Task: estimate the HSE06 result for InRh2Mn in R-3m, #166.
Answer: net magnetic moment 0.00 μB per atom

Task: estimate the r2SCAN+D3(BJ) result for CIN in R3m (at 1 GPa) (remark: without LO-TO splitting).
Answer: highest zone-center phonon frequency 2221 cm⁻¹
Experimentally, CIN (R3m) at ambient pressure has a highest zone-centre phonon of 2172 cm⁻¹ (78 K, Raman).

Q: What does WC give for CoAuP in P4/nmm?
A: The lowest optical phonon at the zone centre (negative if imaginary) is 45.16 cm⁻¹.

Task: estimate the LDA result for beryllium oxide (BeO) in P4_2/mnm, #136 (+1.5% strain applied along the [100] axis).
Answer: lowest optical phonon at the zone centre (negative if imaginary) 183.2 cm⁻¹, mean electronic relative permittivity 3.018 and long-wavelength refractive index (mean over directions) 1.737
In the lab, unstrained BeO (P63mc) shows a refractive index of 1.724 (at 589 nm). In the lab, unstrained BeO (alpha, P63mc) shows an electronic permittivity of 3 (300 K, approximate).

Task: estimate the r2SCAN+D3(BJ) result for MgH4O2Cl2 in C2/m.
Answer: formation energy -1.50 eV per atom
As measured, it has a formation enthalpy of -1280 kJ/mol, or -1.474 eV/atom (298.15 K, solution calorimetry).

Q: What does r2SCAN+D4 give for K2CsAsO4 in I-42m, #121 (at p = 5 GPa)?
A: The theoretical smallest direct gap is 4.766 eV.

Q: What does HISS+SOC give for PbCaSeO6 in P312, #149?
A: The theoretical band gap is 4.40 eV.

Q: What does B3LYP+SOC give for In2CdGeSbAs3 in Cm, #8 (+1.5% strain applied along the [010] axis)?
A: The volume is 30.1 Å³ per atom.

Task: estimate the HSE06 result for CaSiN2 in I-42d.
Answer: theoretical band gap 5.36 eV
When CaSiN2 (orthorhombic, Pbca) is measured, the optical gap is 4.16 eV (powder, diffuse reflection spectrum).

Task: estimate the r2SCAN+rVV10 result for CdIn2F4 in I4/mmm, #139.
Answer: hole mass (harmonic mean over directions) 0.564 m_e, shear modulus (Hill average) 23.86 GPa, Young's modulus (Hill average) 60.83 GPa, elastic constant C11 82.12 GPa and elastic constant C12 53.09 GPa

Q: What does r2SCAN+D3(BJ)-ATM give for elpasolite cesium silver bismuth chloride (-0.8% (001) biaxial strain)?
A: The mean electronic relative permittivity is 3.868, the long-wavelength refractive index (mean over directions) is 1.967 and the birefringence (extraordinary less ordinary index) is -0.018.

Q: What does WC give for Ga2Pt4Ca3Sr in C2, #5 (remark: doubtful: it includes the strain energy of another functional's geometry)?
A: The formation energy is -0.90 eV per atom.

Task: estimate the r2SCAN result for Cs2Ag2SeTe in P4mm.
Answer: lowest optical phonon at the zone centre (negative if imaginary) 12.59 cm⁻¹, mean electronic relative permittivity 5.692 and long-wavelength refractive index (mean over directions) 2.386

Q: What does r2SCAN+SOC give for ReGa in P213?
A: The theoretical band gap is 0.00 eV.

Q: What does r2SCAN give for Pt5Mg in Cmmm, #65 (-0.75% strain applied along the [100] axis)?
A: The lowest optical phonon at the zone centre (negative if imaginary) is 91.83 cm⁻¹.

Task: estimate the r2SCAN+D3(BJ) result for Ga2In2S3Te in Cm, #8.
Answer: hole mass (harmonic mean over directions) 0.366 m_e and highest zone-centre vibration of the computed cell 331.9 cm⁻¹

Task: estimate the CAM-B3LYP result for HgMg3Te4 in Amm2 (+1% uniaxial strain along [001]).
Answer: theoretical smallest direct gap 4.271 eV

Q: What does rVV10 give for InSbSe3 in Cm?
A: The highest zone-centre vibration of the computed cell is 191.1 cm⁻¹.

Q: What does r2SCAN+rVV10 give for MoW3Se2Te6 in P3m1, #156 (+1.2% strain applied along the [1-100] axis)?
A: The mean transverse strain is -0.235 %.

Task: estimate the LDA result for AlNiP in P63/mmc (on the lattice of MgNiP).
Answer: net magnetic moment 0.00 μB per atom

Q: What does PBEsol give for Al5InP6 in C222, #21?
A: The volume is 21.2 Å³ per atom.

Task: estimate the HSE06+D3(BJ) result for Ga4TeSeS2 in Cm, #8 (-1% (100) biaxial strain).
Answer: volume 23.5 Å³ per atom

Q: What does PBEsol give for ZnLaAs in P3m1, #156?
A: The bulk modulus is 68 GPa.

Task: estimate the PET-MAD-S 1.6 (machine-learned potential) result for Ag5LaF8 in I-4m2, #119.
Answer: bulk modulus 69 GPa